Q: What does PBEsol give for Zr3TiPt4Si4 (Pm, no. 6) (biaxially strained by +2% in the (001) plane) (remark: doubtful: the average over energy may be far from the value at the Fermi level itself, and can even change the other way)?
A: The DOS within ~0.4 eV of E_F is 0.368 states/eV per atom.

Task: estimate the LDA result for ScInN2 (P4/mmm) (remark: doubtful).
Answer: directional harmonic mean hole mass ⟨1/m_h*⟩⁻¹ 0.518 m_e

Task: estimate the LDA result for SnZnSSe (P4/mmm, no. 123) (constrained to the PbZnSSe lattice).
Answer: DOS within ~0.2 eV of E_F 0.236 states/eV per atom and average Fermi velocity 8.140 10⁵ m/s

Task: estimate the optB88-vdW result for W2SeTe3 (P3m1, no. 156).
Answer: volume per atom 25.4 Å³/atom

Q: What does PBE give for NiCu (Cmmm, no. 65) (remark: doubtful)?
A: The DOS within ~0.2 eV of E_F is 0.845 states/eV per atom.

Task: estimate the PBEsol0 result for InAl3P4 (P3m1, no. 156) (biaxially strained by +1% in the (11-20) plane).
Answer: theoretical band-gap energy 2.72 eV

Task: estimate the PBEsol result for PtPdSn8 (C222, no. 21) (+2% uniaxial strain parallel to [100]).
Answer: volume per atom 23.6 Å³/atom

Q: What does revPBE give for HfSnO4 (Cmmm) (+1.6% biaxial strain in the (010) plane)?
A: The theoretical E_g (direct) is 2.195 eV.

Task: estimate the HSE06@PBE result for In3Ga3Se5Te (Cm).
Answer: theoretical E_g (direct) 1.044 eV

Q: What does PBE give for LaAsO3 (P21/m, no. 11)?
A: The unit-cell parameter a is 4.454 Å, the lattice constant b is 5.389 Å, the length of lattice vector c is 6.283 Å, the D_calc is 5.995 g/cm^3, the mean nearest-neighbour (NN) spacing is 1.948 Å and the conventional unit-cell parameter β is 105.9 deg.
In experiments on it, a = 4.429, b = 5.314, c = 6.228 Å (single crystal, on the paper's own axes).

Q: What does TPSS give for CaSn (Cmcm, no. 63) (+2% uniaxial strain parallel to [001])?
A: The DOS within ~0.2 eV of E_F is 0.502 states/eV per atom.

Q: What does PBE give for Cd2GeSiN4 (Pc, no. 7) (constrained to the Cd2SnSiN4 lattice)?
A: The directional harmonic mean hole mass ⟨1/m_h*⟩⁻¹ is 1.168 m_e.

Task: estimate the GFN1-xTB (tight binding) result for SnSi4C3Ge2 (P3m1, no. 156) (under 10 GPa).
Answer: volume per atom 14.9 Å³/atom

Task: estimate the PBE+D3(BJ) result for InGaAsSb (R3m, no. 160) (+2% uniaxial strain parallel to [0001]).
Answer: DOS within ~0.2 eV of E_F 0.122 states/eV per atom

Q: What does PBE give for a free-standing 2D crystal of VSeTe (biaxially strained in plane by +1%)?
A: The magnetic moment is 0.33 Bohr magnetons per atom.

Task: estimate the r2SCAN result for Hf4SnO10 (C2/m, no. 12) (remark: doubtful: it includes the strain energy of another functional's geometry).
Answer: ΔE_f -3.40 eV atom⁻¹